Calculated properties

Cs$_2$In$_2$(Te$_4$O$_{10}$)(TeO$_3$)$_2$ (P-1); PBE+D3; volume: 18 Å³/atom [measured: volume 17.95 Å³/atom (298 K, diffraction)]
InF3 (R-3c); PBEsol; volume: 15 Å³/atom [measured: volume 15.19 Å³/atom (diffraction)]